Task: estimate the PET-OMAD-S (machine-learned potential) result for Ca₆ZrSe₈ (Fm3̄m).
Answer: volume per atom 26.3 A^3/atom

Q: What does HSE06 give for Cs₂CuAuCl₆ (I4/mmm)?
A: The ρ_calc is 4.008 g cm⁻³, the mean distance to the closest neighbouring atom is 2.552 Å, the cell parameter a is 7.441 Å and the unit-cell edge length c is 11.06 Å.

Q: What does AM05 give for BaFBr (Pnma)?
A: The volume per atom is 31.5 A^3/atom.
Measurements on BaFBr (P4/nmm) find a volume of 25.20 Å³/atom (diffraction).

Q: What does MACE-MPA-0 (machine-learned potential) give for MnFeCoSi (F-43m)?
A: The enthalpy of formation is -0.40 eV/atom.

Q: What does r2SCAN+rVV10 give for InSiTe₃ (R3̄)?
A: The directionally averaged hole effective mass (harmonic mean) is 0.603 m0.

Task: estimate the MGGAC result for ordered CdCl₁.₅Br₀.₅ (Pmm2).
Answer: directionally averaged hole effective mass (harmonic mean) 0.955 m0

Q: What does GAM give for YCoH6 (R-3m)?
A: The Debye temperature Θ_D from the average sound velocity is 533.7 K.

Task: estimate the QSGW result for double perovskite K₂LiAlH₆.
Answer: calculated bandgap 5.71 eV

Task: estimate the PBEsol+D3 result for AuIn₂ (Fm3̄m) (+1% (110) biaxial strain) (remark: without LO-TO splitting).
Answer: ω_max(Γ) 129 1/cm

Task: estimate the PBEsol result for Ca₂BiI (R3̄m) (remark: doubtful).
Answer: static ε_r 15.3

Task: estimate the r2SCAN result for Zn₄SSe₂Te (Pmm2).
Answer: electron effective mass m* 0.14 m0

Q: What does MACE-MPA-0 (machine-learned potential) give for YIr₂Al₃ (P6/mmm)?
A: The enthalpy of formation is -0.84 eV/atom.

Task: estimate the PBEsol result for MgHfRh4Zn2 (P4/mmm).
Answer: bulk elastic modulus 180 GPa

Q: What does PET-OMat-S (machine-learned potential) give for Ti₂WAl (P4/mmm)?
A: The arithmetic mean of the Voigt and Reuss shear moduli is 70.51 GPa, the E_Hill is 181.0 GPa, the elastic constant C11 is 219.5 GPa, the elastic constant C12 is 122.8 GPa, the elastic constant C13 is 93.49 GPa and the elastic constant C33 is 200.5 GPa.

Q: What does PBEsol give for HfSn5Se12 (C2)?
A: The enthalpy of formation is -0.38 eV/atom.

Q: What does HSE06 give for LuTeCl (P4/nmm)?
A: The volume per atom is 24.4 A^3/atom.